r2SCAN meta-GGA predicts that Y8GeP3S4 (R-3m, #166) has a formation energy of -2.04 eV per atom.

r2SCAN meta-GGA predicts that LiTaTe3O12 (P1, #1) has a formation energy of -1.54 eV per atom.

r2SCAN meta-GGA predicts that Hf4PtGe (P4/mcc) has a formation energy of -0.73 eV per atom.

r2SCAN meta-GGA gives Ba3Ga2Sn7 (P2/m) a formation energy of -0.42 eV per atom.

r2SCAN meta-GGA predicts that YSc2Mg9 (R-3m, #166) has a formation energy of 0.00 eV per atom.

Measurements on Cs2O3 (I-43d) find a formation enthalpy of -520.1 kJ/mol (298 K). r2SCAN meta-GGA predicts that Cs4(O2)3 (P1, #1) has a formation energy of -1.03 eV per atom.

r2SCAN meta-GGA predicts that CaMnSe2 (R-3m, #166) has a formation energy of -1.57 eV per atom.

r2SCAN meta-GGA predicts that CaMg2Zn2Sn2 (R-3m, #166) has a formation energy of -0.28 eV per atom.

r2SCAN meta-GGA predicts that La3PdAu2Hg2In (Amm2) has a formation energy of -0.81 eV per atom.

r2SCAN meta-GGA predicts that RbPaGeO5 (C2/c, #15) has a formation energy of -2.77 eV per atom.

r2SCAN meta-GGA gives ordered Zr0.5Ti1.5Fe (P4/mmm, #123) a formation energy of -0.09 eV per atom.

r²SCAN+rVV10 predicts that BaHfCl6 (C2/c) has a formation energy of -2.52 eV per atom.

r²SCAN+rVV10 predicts that NaZn(OH)3·3H2O (P-1, #2) has a formation energy of -1.22 eV per atom.

r²SCAN+U predicts that Rb2VO3 (Cmcm) has a formation energy of -2.25 eV per atom.

r²SCAN+rVV10 predicts that Li2ZrGeTe4 (P2/m, #10) has a formation energy of -0.82 eV per atom.

r²SCAN+rVV10 predicts that RbTlSb (C2/m, #12) has a formation energy of -0.38 eV per atom.

r²SCAN+rVV10 gives Na3ScPu2Te6 (C2/m) a formation energy of -1.37 eV per atom.

r2SCAN meta-GGA gives La2Pt4Ga3Al (P-4m2, #115) a formation energy of -1.10 eV per atom.

r2SCAN meta-GGA gives Ir2ZnGa (P4/mmm, #123) a formation energy of -0.39 eV per atom.

r2SCAN meta-GGA predicts that YNb2Ru5B2 (Cmmm, #65) has a formation energy of -0.53 eV per atom.

r2SCAN meta-GGA predicts that Y2Ga2Sn (P4/mbm, #127) has a formation energy of -0.76 eV per atom.

r2SCAN meta-GGA gives Ag2NpO4 (C2/m, #12) a formation energy of -1.80 eV per atom.

In experiments on Ni2FeGe (alloy, Pm-3m), the formation enthalpy is -103.2 kJ/mol, or -0.2674 eV/atom (high-temperature direct reaction calorimetry). r2SCAN meta-GGA predicts that Ni2FeGe (P4/mmm, #123) has a formation energy of -0.14 eV per atom.

r²SCAN+rVV10 predicts that C14H16NiO2P2Se4 (P-1) has a formation energy of -0.17 eV per atom.

r²SCAN+rVV10 gives NaCaNpCl6 (P-31c, #163) a formation energy of -2.47 eV per atom.

r2SCAN meta-GGA predicts that LaZnGe (P-6m2, #187) has a formation energy of -0.79 eV per atom.

r2SCAN meta-GGA gives Ti2CuZn5 (I4/mmm, #139) a formation energy of -0.19 eV per atom.

r²SCAN+rVV10 predicts that CsThTe2Br (P2_1/m, #11) has a formation energy of -1.63 eV per atom.

r2SCAN meta-GGA gives Sr2PuO5 (C2/c, #15) a formation energy of -3.08 eV per atom.

r²SCAN+rVV10 gives Pa2SeBr8 (C2/m, #12) a formation energy of -1.49 eV per atom.

r²SCAN+rVV10 predicts that Sr3La3MgTe8 (R-3m, #166) has a formation energy of -1.76 eV per atom.

r2SCAN meta-GGA predicts that SrInAl (C2/m, #12) has a formation energy of -0.45 eV per atom.